Simulation summary

According to SCAN+rVV10, Y4SiGeS2 in I-4m2 has an average volume per atom of 23.0 Å³/atom.
According to HSE06, LaAgO in P4/nmm has an average volume per atom of 21.7 Å³/atom.
According to HSE06, MgSnZn<sub>2</sub>Te<sub>4</sub> in C2/m has an average volume per atom of 26.2 Å³/atom.
At the PET-OMat-S (machine-learned potential) level, ordered Mg<sub>0.5</sub>Zn<sub>0.5</sub>O in P-4m2 (under an applied pressure of 10 GPa) shows an average volume per atom of 11.5 Å³/atom.
According to rev-vdW-DF2, Ti2MoNi in P4/mmm has an average volume per atom of 14.5 Å³/atom.
According to r2SCAN+SOC, PdAgZnIn in F-43m has an average volume per atom of 16.6 Å³/atom.
At the HSE06 level, NbCu2 in P6/mmm (at 12 GPa) shows an average volume per atom of 12.8 Å³/atom.
At the PBEsol level, MgMoRh<sub>2</sub> in P4/mmm shows an average volume per atom of 14.5 Å³/atom.
At the HSE03 level, Cd<sub>2</sub>Hg<sub>2</sub>SeTe<sub>3</sub> in P3m1 shows an average volume per atom of 34.0 Å³/atom.
According to r2SCAN, In<sub>4</sub>NP<sub>2</sub>As in Amm2 has an average volume per atom of 23.6 Å³/atom.
According to PBEsol, Na<sub>2</sub>ScO<sub>6</sub>Br in R-3 has an average volume per atom of 10.9 Å³/atom.
At the PBEsol level, Mg<sub>4</sub>ZnCdO<sub>6</sub> in C2/m shows an average volume per atom of 10.0 Å³/atom.
According to r2SCAN+rVV10, Mo2GeSi3 in Amm2 has an average volume per atom of 13.8 Å³/atom.
According to r2SCAN, zircon-type GdAsO<sub>4</sub> has an average volume per atom of 13.6 Å³/atom.
According to HSE06, CdZrZn<sub>2</sub> in P4/mmm has an average volume per atom of 18.3 Å³/atom.
At the PBEsol level, ZrTiAs in I4/mmm (under an applied pressure of 15 GPa) shows an average volume per atom of 15.8 Å³/atom.
At the PBEsol level, InGa<sub>4</sub>As<sub>2</sub>Sb<sub>3</sub> in R3m (-1.5% strain applied along the [0001] axis) shows an average volume per atom of 27.0 Å³/atom.
According to PBEsol, MgCd2Se3 in Cc has an average volume per atom of 27.4 Å³/atom.
According to HSE12, YZnGa in P6<sub>3</sub>mc (under an applied pressure of 4 GPa) has an average volume per atom of 19.3 Å³/atom.
According to PBEsol, NiAg<sub>5</sub> in Cmmm (biaxial ε<sub>∥</sub> = +0.75%, (001) plane) has an average volume per atom of 15.6 Å³/atom.
According to r2SCAN, wurtzite BP has an average volume per atom of 11.7 Å³/atom. Experiment gives BP (F-43m) a volume of 11.68 Å³/atom (diffraction).
At the SevenNet-l3i5 (machine-learned potential) level, Hf<sub>4</sub>CN<sub>3</sub> in Cmmm shows an average volume per atom of 11.9 Å³/atom.
According to r2SCAN, ordered Rb<sub>1.5</sub>K<sub>0.5</sub>Se in P-4m2 has an average volume per atom of 42.1 Å³/atom.
At the LDA level, Ca<sub>2</sub>AlTaO<sub>6</sub> in Fm-3m shows an average volume per atom of 10.9 Å³/atom.
At the HISS level, Sn<sub>3</sub>C in P6<sub>3</sub>mc shows an average volume per atom of 23.8 Å³/atom.
At the LDA level, fluorite-type LaH<sub>2</sub> in Fm-3m (biaxial ε<sub>∥</sub> = +1%, (110) plane) shows an average volume per atom of 14.5 Å³/atom. Experimentally, unstrained LaH2 (Fm-3m) has a volume of 15.17 Å³/atom (diffraction).
According to r2SCAN, In<sub>2</sub>AlBAs<sub>4</sub> in Amm2 (biaxial ε<sub>∥</sub> = +0.75%, (001) plane) has an average volume per atom of 23.2 Å³/atom.
According to r2SCAN, La2AgSi3 in P-6m2 has an average volume per atom of 22.8 Å³/atom.
According to PBEsol, Mg<sub>2</sub>Sn<sub>2</sub>GeO<sub>8</sub> in C2 has an average volume per atom of 11.8 Å³/atom.
According to PBEsol, PtAuAgZn in P4mm has an average volume per atom of 15.4 Å³/atom.
At the HSE06 level, Be<sub>2</sub>Zn<sub>3</sub>S<sub>4</sub>Se in I-4m2 shows an average volume per atom of 18.2 Å³/atom.
At the r2SCAN level, ScAu<sub>4</sub> in I4/m shows an average volume per atom of 17.7 Å³/atom.